Crystal & Symmetry & System & Theory & Remark & Result & experiment \\
\hline
PdSn5 & Fmmm & Ga substituting for Sn (site 1 of 3), 1 in 20 & PBEsol+DMFT & - & largest lasting moment of a d shell in the paramagnet 0.000 μB; largest instantaneous moment of a d shell 0.714 μB & - \\
Nb5CrCN5 & Pm & Ti substituting for Nb (site 2 of 5), 1 in 10 & SevenNet-0 (machine-learned potential) & not the ground state & substitution energy -1.2 eV & - \\
Ru2PtAg & Cm & - & HSE06 & - & density of states within about 0.4 eV of the Fermi level 0.645 states/eV per atom & - \\
ScAgAs$_2$ & P4/nmm & - & HSE06 & - & calculated band gap 0.0 eV & - \\
Mg$_2$Cd$_3$AgCu$_2$ & C222 & - & SevenNet-l3i5 (machine-learned potential) & - & elastic Debye temperature 164.7 K & - \\
Nb3Te4 & P63/m & Sc substituting for Nb, 16.7% Sc & r2SCAN & - & lattice constant a 10.96 Å; lattice constant c 3.742 Å; mean distance from the doped site to its 8 nearest neighbours 3.034 Å; change in volume per atom 2.815 % & - \\
MnCr$_2$TeO$_8$(100) surface & Cmmm & slab thickness = 9.5 Å & r2SCAN & not the ground state & work function 5.9 eV & - \\
Ag2GaGeTe4 & I-4 & neutral Ge-on-Ag antisite (site 1 of 2), 32-atom cell & HSE06 & - & density of states within about 0.4 eV of the Fermi level 0.298 states/eV per atom & - \\
CaAgF$_3$(11$\bar{2}$0) surface & R3c & slab thickness = 11.9 Å & HISS & - & calculated band gap 5.0 eV & - \\
A15 Nb3Pt & Pm-3n & Hf substituting for Pt, 1 in 8 & MS-PBEl & - & density of states within about 0.4 eV of the Fermi level 0.989 states/eV per atom & - \\
La$_2$Pd$_2$Si$_3$Ge & Amm2 & - & rev-vdW-DF2 & doubtful: it includes the strain energy of another functional's geometry & energy of mixing from LaPdGe2 and LaPdSi2 in the Cmcm structure -5.596 meV/atom & - \\
hexagonal WO$_3$ & P6/mmm & Mn$_{\mathrm{W}}$ defect, 16.7% Mn substitution & PBEsol+U & doubtful: the moment doesn't fit the electron count, so bands are partly filled on this k-mesh & net spin moment of the cell 1.579 μB; largest spin moment on one atom 2.873 μB & - \\
KSrSb(10$\bar{1}$0) surface & P6$_3$/mmc & slab thickness = 10.0 Å & r2SCAN+D3(BJ)-ATM+SOC & - & electron affinity 3.6 eV & - \\
L21 NbRu$_2$Al & - & Ga$_{\mathrm{Al}}$ defect, substitution level 1/8 & mBEEF & - & density of states within about 0.4 eV of the Fermi level 0.060 states/eV per atom & - \\
LaAl$_2$Ge$_2$ & P$\bar{3}$m1 & Cd$_{\mathrm{Al}}$ defect, substitution level 1/12 & r2SCAN & - & lattice constant a 4.287 Å; lattice constant c 7.105 Å; mean distance from the doped site to its 4 nearest neighbours 2.691 Å; change in volume per atom 1.073 % & - \\
Hf$_6$ZrTi$_2$(10$\bar{1}$0) surface & P6/mmm & slab thickness = 4.2 Å & r2SCAN & - & density of states within about 0.2 eV of the Fermi level 1.635 states/eV per atom & - \\
Sr$_2$GeNAs(010) surface & P2$_1$/m & slab thickness = 3.9 Å & HSE06 & - & calculated band gap 1.4 eV & - \\
VNi & Pnma & Ti substituting for V (10-fold site), 1 in 16 & r2SCAN & - & substitution energy -0.6 eV & - \\
NbAuAl & P-6m2 & (11-20) surface, 10.9 Å film & HSE12s & - & calculated band gap 0.0 eV & - \\
In$_2$HfCl$_2$Br$_4$(110) surface & C2/m & slab thickness = 11.7 Å & optB88-vdW & - & calculated smallest direct gap 2.842 eV & - \\
CaPdSi & P21/c & Pt substituting for Pd, 1 in 8 & PBEsol & - & substitution energy -0.5 eV & - \\
Cu$_2$SiTe$_3$ & Cc & Sb$_{\mathrm{Te}}$ defect (site 3 of 3), substitution level 1/18 & r2SCAN & - & substitution energy 0.9 eV & - \\
Pd$_3$InSn & C2/m & - & PBEsol & - & elastic Debye temperature 225.5 K & - \\
orthorhombic BiVO$_4$ & - & - & MACE-MPA-0 (machine-learned potential) & - & volume 14 Å³/atom & volume = 13.51 Å³/atom (diffraction) \\